Computed values

Formula	Space group	Case	experiment	Theory	Remark	Volume [Å³/atom]
Li2PdO2	Immm	+2% equibiaxial strain in (100)	unstrained Li2PdO2 (Immm): volume = 10.41 Å³/atom (diffraction)	PET-OMat-S (machine-learned potential)	-	11.0
PbCdS2	P3m1	at 2 GPa	-	CHGNet 0.3.0 (machine-learned potential)	-	28.4
WRuIr2O8	Cmmm	-1% equibiaxial strain in (010)	-	PBE	-	11.0
InGa2N3	P3m1	-	-	SevenNet-0 (machine-learned potential)	-	13.1
In4Ga2As3Sb3	C2	-	-	PBEsol	-	29.1
cubic perovskite AlBiO3	Pm-3m	-	-	PBEsol	-	10.6
Ag4PdCuSn2	Pm	-1.5% equibiaxial strain in (001)	-	PET-OMat-S (machine-learned potential)	-	17.9
Mg2Cd	Cmcm	under uniaxial strain of +2.4% in the [010] direction	-	LDA	-	20.3
CoPdSi4	R-3m	-	-	PET-MAD-S 1.6 (machine-learned potential)	-	14.1
SrTiO2Se	Pmm2	-	-	SevenNet-0 (machine-learned potential)	doubtful: it relaxed to a cell whose proportions differ from the given one's by over 8%	18.2
Y2InN3	I4/mmm	-	-	PET-OMAD-S (machine-learned potential)	-	13.8
BaPbTeSe	R3m	-	-	PET-OMAD-S (machine-learned potential)	-	34.7